DFT results

Within LAK, trigonal Ga2NSb [P3m1, trigonal] (remark: doubtful) is found to have a Fermi-surface average of vF of 5.391 10⁵ m/s.
Y3TaO7 [C2221] (+1% uniaxial strain along [010]) was studied in PBEsol, where its average electron effective mass equals 1.09 m₀.
trigonal AlBN2 [P3m1, trigonal] (under uniaxial strain of -3% in the [11-20] direction) was studied in PET-MAD-S 1.6 (machine-learned potential), where its mean atomic volume equals 8.1 Å3/atom.
orthorhombic Al4GaSb5 [Imm2, orthorhombic] was studied in WC, where its calculated direct band gap equals 1.038 eV. Experiment gives Al0.8Ga0.2Sb (alloy, F-43m) a band gap of 1.49 eV (300 K, cast ingot, p-type 8.6e17 to 2.8e18 cm-3, optical).
cubic AlPtMo6 [Pm-3, cubic] (under uniaxial strain of +2% in the [001] direction) was studied in PBEsol, where its mean atomic volume equals 15.3 Å3/atom.
Within PBE, tetragonal TiPbO3 [P4mm, tetragonal] is found to have a lowest q = 0 optical phonon frequency ν_opt (minus sign if imaginary) of 93.54 cm-1.
Within PBE, hcp Ti is found to have a mean atomic volume of 17.4 Å3/atom. Experiment gives it a volume of 17.66 Å³/atom (diffraction).
Within PBE, tetragonal SnLi2BaSe4 [P-42c, tetragonal] is found to have a ΔE vs. I-42m order of 153.5 meV per atom and a hole conductivity effective mass (directional harmonic mean) of 1.121 m₀.
monoclinic Ga2Al2N3As [Cm, monoclinic] was studied in PBEsol, where its DOS at EF equals 0.074 states/eV per atom.
monoclinic Sn3Ge3N8 [C2, monoclinic] was studied in r2SCAN, where its a equals 10.02 angstrom, its lattice constant b equals 7.194 angstrom, its cell length c equals 7.013 angstrom, its density equals 6.241 g/cm^3, its mean distance to the closest neighbouring atom equals 1.888 angstrom and its lattice angle β of the conventional cell equals 133.8 deg.
Within PET-OMat-S (machine-learned potential), monoclinic RuCoPt2Si4 [Pm, monoclinic] is found to have a bulk modulus B of 187 GPa.
Na2MoO4 [Fd-3m] (+1% biaxial strain in the (001) plane) was studied in BLYP, where its strain energy per atom equals 0.872 meV per atom and its mean in-plane stress (negative in compression) equals 0.929 GPa.
Within PET-OMat-S (machine-learned potential), hexagonal Eu3PBi [P-6m2, hexagonal] is found to have an arithmetic mean of the Voigt and Reuss shear moduli of 5.30 GPa, an isotropic Young's modulus in the Voigt–Reuss–Hill (VRH) scheme of 14.93 GPa, an elastic modulus C11 of 34.61 GPa, an elastic modulus C12 of 32.51 GPa, an elastic modulus C13 of 13.48 GPa and an elastic modulus C33 of 57.42 GPa.
Within EAM (force field), orthorhombic NiPtCoFe [Pmmm, orthorhombic] is found to have a bulk modulus B of 185 GPa.
tetragonal Ru2CrTiN2 [P4mm, tetragonal] was studied in SCAN, where its density of states within about 0.2 eV of the Fermi energy equals 1.168 states/eV per atom.
orthorhombic MnTaZr [Imma, orthorhombic] ((010)-plane biaxial strain: -1%) was studied in PBE, where its a equals 5.188 angstrom, its lattice constant b equals 5.613 angstrom, its cell length c equals 7.077 angstrom, its density equals 10.54 g/cm^3, its mean distance to the closest neighbouring atom equals 2.697 angstrom and its shortest Mn nearest-neighbour distance equals 2.594 angstrom.